We ran r²SCAN on Ni$_2$Ge$_2$STe$_3$ [R3m] (on the lattice of Pb2Ge2STe3) and found that its mean nearest-neighbour distance is 2.655 Å and its Ni-site bond distance averaged over the first neighbor shell is 2.671 Å.
As measured, unstrained SiC (P63mc) has a volume of 10.34 Å³/atom (diffraction). We ran GFN1-xTB (tight binding) on 2H-SiC [P63mc] (-1.2% uniaxial strain along [1-100]) and found that its mean atomic volume is 11 Å³/atom.
When Mo$_2$TeSe$_3$ [C2/m] is calculated with rVV10, the ΔE$_f$ is -0.5 eV atom⁻¹.
When TaNbSi$_2$C$_4$ [P3m1] (-2.4% uniaxial strain along [11-20], other dimensions held) is calculated with PET-OMAD-S (machine-learned potential), the wavenumber of the lowest-lying optical phonon at the Brillouin zone centre (negative if imaginary) is 66.94 1/cm.